According to PBE, sodium iron phosphide (Na3FeP2) (Ibam) has a volume of 21.1 Å³ per atom.
At the CHGNet 0.3.0 (machine-learned potential) level, Au2BiAsO8 (C2) shows a volume of 16.9 Å³ per atom.
Experiment gives unstrained CeO2 (Fm-3m) a static permittivity of 26 (bulk). According to PBEsol, ceria (CeO2) (under biaxial strain of +1.5% in the (111) plane) has a static dielectric constant of 30.4.
At the GW (G₀W₀@PBE) level, Sn2GeSiO8 (Cmmm) (uniaxial strain ε = -2.4% along [001]) shows a calculated smallest direct gap of 3.431 eV.
According to LDA, rubidium scandium silver bromide (Rb2ScAgBr6) (P4/mmm) (P4/mmm ordering, 33% unlike pairs) (remark: doubtful: it includes the strain energy of another functional's geometry) has an energy relative to the Fm-3m order of 45.00 meV/atom.
At the PBEsol level, ZrNbN2 (P4/mmm) shows a volume of 11.1 Å³ per atom.
Experiment gives RbH (Fm-3m) an optical gap of 4.91 eV (at an unstated temperature, by optical transmission). At the GW (G₀W₀@PBE) level, rocksalt rubidium hydride (Fm-3m) shows a calculated band gap of 5.26 eV.
At the r²SCAN level, Zr2Hf2C3N (R-3m) (under biaxial strain of -0.5% in the (0001) plane) shows a strain normal to the (0001) plane of 0.252 %.
At the MACE-MPA-0 (machine-learned potential) level, TaNb3N4 (P-6m2) shows a lowest optical phonon at the zone centre (negative if imaginary) of 104.3 cm⁻¹.
At the PBE level, HfTi3O8 (C2/m) (remark: doubtful) shows an electron effective mass of 0.98 electron masses.
According to PBEsol, B2NP (R3m) (remark: without LO-TO splitting) has a highest zone-center phonon of 985 cm⁻¹.
At the LDA level, AlGaPSb (Pmm2) shows a transverse speed of sound in a polycrystal of 3.049 km/s and an elastic Debye temperature of 351.1 K.